Calculated properties

According to PET-OMat-S (machine-learned potential), GdNiBi₂ [P4/nmm] (remark: without LO-TO splitting) has a maximum zone-center phonon frequency (no LO-TO splitting) of 151 1/cm.
At the HSE12s level, Al4Co5 [I4/mmm] (remark: doubtful) shows a volume per atom of 13.2 A^3/atom.
According to r2SCAN+rVV10, simple cubic Si has a volume per atom of 16.1 A^3/atom. Measurements on Si (Fd-3m) find a volume of 20.02 Å³/atom (298 K, diffraction).
According to GGA-PBEsol, Ni5PdGe3 [Amm2] has an electronic density of states near the Fermi level (within about 0.2 eV) of 0.295 states/eV per atom.